[vdW-DF2] hexagonal TbInO3 (space group P63cm): a = 6.478 Å, length of lattice vector c = 12.600 Å [experimental value: a = 6.319, c = 12.295 Å (hexagonal YMnO3 type)]
[vdW-DF3-opt2] La4Ni3O10 (space group Cmce): V/N = 12.0 A^3/atom [experimental value: volume 12.16 Å³/atom (diffraction)]
[DFT-PBEsol] zinc blende HgTe (remark: without LO-TO splitting): ω_max(Γ) = 109 cm^-1 [experimental value: HgTe (zinc blende, F-43m): highest zone-centre phonon 116 cm⁻¹ (film, 1.5 K, resonant Raman scattering)]
[DFT-r2SCAN] MnP-type CoP: magnetic moment = 0.14 μB/atom
[vdW-DF2] cubic BaZrO3: V/N = 15.8 A^3/atom [experimental value: volume 14.73 Å³/atom (diffraction)]
[r²SCAN0] Nb2AlC MAX phase (remark: the same as without the splitting, since it is a metal in r²SCAN0): NAC-corrected ω_max at Γ = 661 cm^-1
[DFT-PBEsol] Cs2ZnGe3Te8 (space group P212121): V/N = 34.9 A^3/atom [experimental value: volume 35.86 Å³/atom (293 K, diffraction)]
[DFT-PBE] C14 ScMn2 (space group P63/mmc): a = 4.875 Å, length of lattice vector c = 8.171 Å [experimental value: a = 5.03, c = 8.19 Å (MgZn2 type (C14))]